Simulation summary

* ZrSe3 (space group P2_1/m): revTPSS formation energy -1.15 eV/atom
* zinc-blende GaN (space group F-43m): BEEF-vdW formation energy -0.39 eV/atom [expt.: GaN (P63mc): formation enthalpy = -160 kJ/mol]
* Heusler-type Mn3Si: HSEsol formation energy -0.08 eV/atom [expt.: formation enthalpy = -103 kJ/mol (298 K)]
* rutile IrO2: vdW-DF-cx formation energy -0.89 eV/atom [expt.: formation enthalpy = -240.16 kJ/mol, or -0.8297 eV/atom (298 K)]
* ScAg2 (space group I4/mmm): r2SCANh formation energy -0.29 eV/atom
* Cs2AgF4 (space group Cmce): PBE0 formation energy -2.17 eV/atom
* OsO2 (space group P42/mnm): DFT-PBEsol formation energy -0.98 eV/atom [expt.: formation enthalpy = -295 kJ/mol, or -1.019 eV/atom (tetragonal, 298 K)]
* Cu3SbSe4 (space group I-42m): BEEF-vdW formation energy -0.18 eV/atom [expt.: formation enthalpy = -178.6 kJ/mol (298 K, EMF)]
* B2 CsAu: DFT-r2SCAN formation energy -0.36 eV/atom
* eulytite (Bi4Si3O12): r2SCAN+D3 formation energy -2.21 eV/atom
* L12 YPd3 (space group Pm-3m): revTPSS formation energy -0.83 eV/atom [expt.: formation enthalpy = -316 kJ/mol (direct synthesis calorimetry)]
* FeAl2O4 (space group Fd-3m): vdW-DF3-opt2 formation energy -2.60 eV/atom [expt.: formation enthalpy = -472.18 kcal/mol (298 K)]
* EuIr2Si2 (space group I4/mmm): optB88-vdW formation energy -0.95 eV/atom
* Zn2MoO4(SeO3) (space group P2_1): DFT-PBE formation energy -1.49 eV/atom
* GdCd4O(BO3)3 (space group Cm): rev-vdW-DF2 formation energy -2.13 eV/atom
* gamma'-MoC (space group P63/mmc): rev-vdW-DF2 formation energy 0.01 eV/atom [expt.: MoC (phase not stated): formation enthalpy = -2 kcal/mol (298 K)]